Computed values

[r2SCAN] AgInSe2 (space group I4/mcm, #140): calculated minimum direct band gap = 0.307 eV [experiment: AgInSe2 (chalcopyrite, I-42d): band gap 1.2 eV (298 K)]
[AM05] SiC (space group R-3m), -0.8% uniaxial strain along [11-20]: cell volume per atom = 11.0 Å^3/atom [experiment: unstrained SiC (24-layer polytype, R3m): volume 10.37 Å³/atom (diffraction)]
[PBEsol] cubic perovskite PbSnO3: Poisson's ratio νH in the Hill approximation = 0.265, vL (polycrystal) = 5.576 km/s, polycrystalline transverse sound velocity = 3.152 km/s, Debye temperature derived from elastic moduli = 434.9 K
[WC] NbTi3O8 (space group P2/m, #10), +4.5% shear, axes [010] and [001] (remark: doubtful): density of states within about 0.4 eV of the Fermi energy = 0.334 states/eV per atom
[PBE] β-Si3N4 (space group P63/m), +1.5% uniaxial strain along [11-20]: elastic strain energy = 2.293 meV per atom, uniaxial stress (tension positive) = 4.767 GPa
[PBEsol] Mn3Co3Ga2N2 (space group Pmmm, #47), -3% isotropic strain within the (100) plane: cell volume per atom = 9.7 Å^3/atom
[PBEsol] ReO3 (space group P6322, #182), -1.5% isotropic strain within the (0001) plane: cell volume per atom = 11.1 Å^3/atom [experiment: unstrained ReO3 (Pm-3m): volume 13.02 Å³/atom (diffraction)]
[PBEsol] RuFeBr6, freestanding sheet, both in-plane lattice constants changed by -1.6% (remark: doubtful): net magnetic moment μ = 0.47 Bohr magnetons per atom